Computed values

Compound, Symmetry, System, Theory, Remark, Result, experimental value
Sc4InGaN6, Pm, -, DFT (LDA), doubtful, hole mass (harmonic mean over directions) 0.556 m_e, -
fcc Ni, -, -, DFT (PBEsol), -, bulk modulus 232 GPa, "bulk modulus 172.2 GPa (single crystal, 303 K, rectangular parallelepiped resonance)"
Cs2PbSe3, C2/m, -, MS2, doubtful, mean electron effective mass 1.81 electron masses, -
LaLuF6, P2/m, uniaxial strain ε = +0.8% along [010], SevenNet-l3i5 (machine-learned potential), -, volume 16.0 Å³ per atom, -
MgHfSi2O7, C2, ε_biax = +2.4% in the (010) plane, r2SCAN+D3(BJ)-ATM, -, "hole mass (harmonic mean over directions) 2.344 m_e; energy relative to the unstrained cell 10.79 meV/atom; mean in-plane stress, positive in tension 6.214 GPa", -
zinc-blende CdS, F-43m, uniaxial strain ε = -1% along [111], SevenNet-l3i5 (machine-learned potential), -, "energy relative to the unstrained cell 0.464 meV/atom; uniaxial stress, positive in tension -0.557 GPa", -
GaAl2P3, I-4m2, -, DFT (PBEsol), -, elastic constant C33 129.8 GPa; elastic constant C44 61.53 GPa, -
V3W4N7, P3m1, -1.6% uniaxial strain along [0001], DFT (r2SCAN), -, volume 9.4 Å³ per atom, -
Co2Ag3Cu11, P3m1, -, EAM (force field), without LO-TO splitting, highest zone-center phonon frequency 274 cm⁻¹, -
Al3P2As, P3m1, -, PET-OMat-S (machine-learned potential), -, volume 21.7 Å³ per atom, -
wurtzite GaN, P63mc, -, LAK, -, volume 11.8 Å³ per atom, volume 11.52 Å³/atom (diffraction)
K2RhF6, P-3m1, -, DFT (r2SCAN), without LO-TO splitting, highest zone-center phonon frequency 586 cm⁻¹, -
Cs2Ag2SiGeO6, C2, -, DFT (PBEsol), -, formation energy -1.56 eV per atom, -
ordered Hg0.5Zn0.5Te, P3m1, -, DFT (PBEsol), without LO-TO splitting, highest zone-center phonon frequency 172 cm⁻¹, -
NaBiSSe, I41md, ε_biax = -0.5% in the (110) plane, DFT (PBE), "doubtful: the k-points may have missed a band edge, or a crossing of bands", mean electron effective mass 0.13 electron masses, -
Ga4Te2SeS, P3m1, -, r2SCAN+D3(BJ), -, mean electron effective mass 0.16 electron masses, -